DFT results

| compound | symmetry | case | theory | result | measured |
|---|---|---|---|---|---|
| BaFe$_2$HfO$_6$ | R3 | - | PBE | unit-cell edge length a 5.495 Å; unit-cell parameter c 14.56 Å | - |
| Hg5Se2Te3 | Imm2 | Al substituting for Hg (site 3 of 3), 20% Al | PBE | unit-cell edge length a 4.588 Å; cell parameter along the b axis 22.61 Å; unit-cell parameter c 6.521 Å; mean distance between the dopant and its 4 nearest neighbours 2.596 Å; volumetric strain based on volume per atom -1.138 % | - |
| SiC | I-4m2 | Bi substitutional on Si (BiSi), (001)-oriented, in-plane biaxial strain of +0.5%, 1 of 16 sites doped | PBE | unit-cell edge length a 3.112 Å; unit-cell parameter c 4.466 Å; mean distance between the dopant and its 4 nearest neighbours 2.172 Å; volumetric strain based on volume per atom 2.325 % | - |
| In$_2$AlP$_2$As | P3m1 | Te substitutional on As (TeAs), 1 out of 4 | r2SCAN | unit-cell edge length a 4.145 Å; unit-cell parameter c 10.23 Å; mean distance between the dopant and its 4 nearest neighbours 2.839 Å; volumetric strain based on volume per atom 2.606 % | - |
| CoP$_3$ skutterudite | - | - | PBEsol | unit-cell edge length a 7.640 Å | a = 7.707 Å |
| In$_2$Ga$_2$Se$_3$Te | Pm | - | PBE+D3(BJ) | unit-cell edge length a 6.871 Å; cell parameter along the b axis 3.957 Å; unit-cell parameter c 8.573 Å; density 5.419 g cm⁻³; mean nearest-neighbour (NN) spacing 2.547 Å; β angle of the conventional unit cell 105.3 ° | - |
| A15 V3Ge | Pm-3n | Si substituting for Ge, 1 in 8 | r2SCAN | unit-cell edge length a 4.729 Å; mean distance between the dopant and its 12 nearest neighbours 2.609 Å; volumetric strain based on volume per atom -0.430 % | - |
| MgCdZnO3 | P3m1 | Fe substituting for Zn, 1 in 4 | PBE | unit-cell edge length a 3.144 Å; unit-cell parameter c 7.824 Å; mean distance between the dopant and its 6 nearest neighbours 2.165 Å; volumetric strain based on volume per atom 0.429 % | - |
| CuPt-ordered InGaP2 | R3m | Mg substituting for In, 14.3% Mg | PBEsol | unit-cell edge length a 3.972 Å; unit-cell parameter c 19.80 Å; mean distance between the dopant and its 4 nearest neighbours 2.474 Å; volumetric strain based on volume per atom -0.712 % | - |
| ordered Zr$_{0.5}$Ti$_{0.5}$N | C2/m | Nb substitutional on Zr (NbZr), x_Nb = 25% | PBE | unit-cell edge length a 10.33 Å; cell parameter along the b axis 3.119 Å; unit-cell parameter c 5.425 Å; mean distance between the dopant and its 6 nearest neighbours 2.226 Å; volumetric strain based on volume per atom -1.773 % | - |
| TiNiSi$_2$ | P4/mmm | - | PBEsol | unit-cell edge length a 3.769 Å; unit-cell parameter c 3.500 Å | - |
| Ti$_6$SeS$_5$ | P-6m2 | Te substitutional on S (TeS) (site 2 of 3), x_Te = 5% | PBEsol | unit-cell edge length a 3.259 Å; unit-cell parameter c 19.47 Å; mean distance between the dopant and its 6 nearest neighbours 2.651 Å; volumetric strain based on volume per atom 1.998 % | - |
| ordered Hf$_{0.5}$Zr$_{0.5}$ | P-6m2 | Y substitutional on Zr (YZr), 1 out of 18 | PBE | unit-cell edge length a 3.227 Å; unit-cell parameter c 5.131 Å; mean distance between the dopant and its 12 nearest neighbours 3.238 Å; volumetric strain based on volume per atom 0.718 % | - |
| Ba$_2$YNbO$_6$ | Fm-3m | - | PBE | unit-cell edge length a 8.508 Å | a = 8.441 Å (X-ray powder diffraction) |
| Pt2CdZn | P4/mmm | - | PBEsol | unit-cell edge length a 2.909 Å; unit-cell parameter c 7.244 Å | a = 2.9, c = 7.24 Å (Guinier powder diffraction) |
| ScTaGaAl | Pmm2 | - | PBEsol | unit-cell edge length a 2.909 Å; cell parameter along the b axis 4.017 Å; unit-cell parameter c 5.845 Å; density 7.843 g cm⁻³; mean nearest-neighbour (NN) spacing 2.801 Å; shortest interatomic distance d$_{min}$ 2.737 Å | - |
| TlGaGe$_2$Te$_2$ | R3m | - | PBE+D3(BJ) | unit-cell edge length a 4.161 Å; unit-cell parameter c 35.37 Å | - |
| FeB-type TiSi | Pnma | - | PBE | unit-cell edge length a 6.534 Å; cell parameter along the b axis 3.648 Å; unit-cell parameter c 5.008 Å | a = 6.55, b = 3.64, c = 4.99 Å (published cell of synthetic TiSi, on the paper's own axes) |
| ordered AlP$_{0.5}$Sb$_{0.5}$ | P-4m2 | - | PBE | unit-cell edge length a 4.141 Å; unit-cell parameter c 5.877 Å | - |
| body-centered cubic Sr | - | Cs at a substitutional site (CsSr), x_Cs = 12.5% | PBEsol | unit-cell edge length a 4.778 Å; mean distance between the dopant and its 8 nearest neighbours 4.138 Å; volumetric strain based on volume per atom 6.644 % | - |
| AlRhCo$_2$ | Pmmm | Ag substitutional on Rh (AgRh), x_Ag = 12.5% | PBEsol | unit-cell edge length a 2.631 Å; cell parameter along the b axis 3.561 Å; unit-cell parameter c 5.101 Å; mean distance between the dopant and its 12 nearest neighbours 2.614 Å; volumetric strain based on volume per atom 0.827 % | - |
| SnGe$_2$ | P-3m1 | P substitutional on Ge (PGe) (next to 4 Ge), 1 out of 16 | PBE | unit-cell edge length a 4.305 Å; unit-cell parameter c 10.43 Å; mean distance between the dopant and its 4 nearest neighbours 2.529 Å; volumetric strain based on volume per atom -0.056 % | - |
| In$_2$GaAl$_2$As$_5$ | Cm | - | PBEsol | unit-cell edge length a 7.151 Å; cell parameter along the b axis 4.129 Å; unit-cell parameter c 17.05 Å | - |
| rutile RuO$_2$ | - | - | PBEsol | unit-cell edge length a 4.468 Å; unit-cell parameter c 3.093 Å | a = 4.52, c = 3.12 Å (C4 (rutile) type) |
| wurtzite ZnS | - | - | PBEsol | unit-cell edge length a 3.783 Å; unit-cell parameter c 6.212 Å; density 4.203 g cm⁻³; mean nearest-neighbour (NN) spacing 2.320 Å; shortest interatomic distance d$_{min}$ 2.320 Å | a = 3.82, c = 6.26 Å (wurtzite 2H, synthetic), density = 4.09 g/cm³ (wurtzite 2H, X-ray density) |
| Hf3Ge2 | P4/mbm | - | PBEsol | unit-cell edge length a 7.101 Å; unit-cell parameter c 3.650 Å; density 12.28 g cm⁻³; mean nearest-neighbour (NN) spacing 2.687 Å; shortest interatomic distance d$_{min}$ 2.620 Å | a = 7.06, c = 3.72 Å (U3Si2 type) |
| ZnTe | F-43m | In substituting for Zn, 1 in 16 | PBE | unit-cell edge length a 6.233 Å; mean distance between the dopant and its 4 nearest neighbours 2.940 Å; volumetric strain based on volume per atom 2.599 % | - |
| 2H-WSe$_2$ | P6$_3$/mmc | +4.5% biaxial strain in the (0001) plane | PBE+D3(BJ) | unit-cell edge length a 3.428 Å; unit-cell parameter c 12.58 Å | unstrained WSe2 (P63/mmc): a = 3.286 Å (synchrotron powder XRD) |
| PtPdSi | I-4m2 | - | r2SCAN | unit-cell edge length a 4.046 Å; unit-cell parameter c 5.636 Å; density 11.86 g cm⁻³; mean nearest-neighbour (NN) spacing 2.465 Å; shortest interatomic distance d$_{min}$ 2.465 Å | - |
| In$_5$GaN$_6$ | Pmm2 | - | PBE | unit-cell edge length a 3.502 Å; cell parameter along the b axis 10.56 Å; unit-cell parameter c 4.965 Å | - |
| SnSb2Te4 | - | Ti substituting for Sb in a sheet, 1 in 8 | r2SCAN | unit-cell edge length a 4.327 Å; out-of-plane distance between the outermost atoms 11.14 Å; mean distance between the dopant and its 6 nearest neighbours 2.900 Å; per-atom area change ΔA/A$_0$ -0.806 % | - |
| SiGe | P-6m2 | Sb substituting for Ge, under +0.8% of biaxial strain in the (0001) plane, 1 in 18 | PBEsol | unit-cell edge length a 3.938 Å; unit-cell parameter c 6.461 Å; mean distance between the dopant and its 4 nearest neighbours 2.600 Å; volumetric strain based on volume per atom 0.560 % | - |